[DFT-PBEsol] hexagonal CsTc3Te3 (No. 176): heat of formation = -0.32 eV per atom
[DFT-r2SCAN] NaCu3V4O12 (Im-3): V/N = 9.4 A^3/atom
[DFT-r2SCAN] tetragonal Co2Pt2Rh (No. 83): heat of formation = -0.08 eV per atom
[r2SCAN+rVV10] Na3Ni5O10Br2 (Cm): V/N = 13.8 A^3/atom
[DFT-r2SCAN] orthorhombic Hg6Si2Sm7 (No. 65): V/N = 25.6 A^3/atom
[DFT-r2SCAN] tetragonal CsKO (No. 129): volumetric mass density = 4.27 g/cm3, decomposition energy (negative if stable) = 32 meV/atom, cohesive energy per atom = 2.57 eV per atom
[DFT-r2SCAN] monoclinic CCs2O3 (No. 14): net magnetic moment μ = 0.00 μB/atom
[r2SCAN+rVV10] orthorhombic BaCaSb (No. 62): maximum atomic magnetic moment μ_max = 0.21 Bohr magnetons, saturation magnetisation μ_0M_s = 0.11 T, absolute spin polarisation at the Fermi level = 99 %, energetic preference for ferromagnetism over the lowest-lying alternative ordering = 16 meV per magnetic atom
[DFT-r2SCAN] orthorhombic B2N3Sc (No. 36): net magnetic moment μ = 0.00 μB/atom
[DFT-r2SCAN] monoclinic Ge4Ta3UYb (No. 4), spin-paired calculation: calculated band gap = 0.00 eV
[DFT-PBE] Ca3AsN (Pm-3m): volumetric mass density = 3.21 g/cm3, cohesive energy per atom = 3.88 eV per atom
[r2SCAN+rVV10] trigonal Al2Hf5S12 (No. 164): volumetric mass density = 5.23 g/cm3, decomposition energy (negative if stable) = 24 meV/atom, cohesive energy per atom = 5.73 eV per atom
[DFT-PBE] cubic NiScSi (No. 216): net magnetic moment μ = 0.00 μB/atom
[DFT-r2SCAN] tetragonal AuNaSe (No. 87): V/N = 29.6 A^3/atom
[DFT-r2SCAN] LiNbB4 (C2/m): rigidity modulus = 167 GPa, Young's modulus E = 390 GPa
[DFT-r2SCAN] K4MoO4(SO4) (F222): calculated band gap = 4.28 eV
[r2SCAN+U+rVV10] trigonal Cl9Fe2Tl3 (No. 164): calculated direct band gap = 2.15 eV
[r2SCAN+rVV10] tetragonal FISn (No. 129): V/N = 25.4 A^3/atom
[r2SCAN+rVV10] hexagonal AcPtSb (No. 194): net magnetic moment μ = 0.00 μB/atom
[a learned potential, which relaxed it where DFT didn't] orthorhombic Cd5GdPt2 (No. 71): MLIP-relaxed volume = 20.78 A^3/atom, MLIP formation energy of the MLIP-relaxed structure = -0.422 eV per atom, MLIP E_hull (MLIP-relaxed structure) = 47 meV/atom
[DFT-HSE06] orthorhombic AsLu2O2 (No. 72): calculated direct band gap = 1.66 eV
[r2SCAN+rVV10] anti-Ruddlesden-Popper Ca4OSb2: heat of formation = -1.88 eV per atom
[r2SCAN+rVV10] orthorhombic C2K2O4 (No. 55): V/N = 13.8 A^3/atom; vs experiment: volume = 14.35 Å³/atom (diffraction)
[DFT-r2SCAN] hexagonal B4Os3Pa2Ru3 (No. 191): heat of formation = -0.53 eV per atom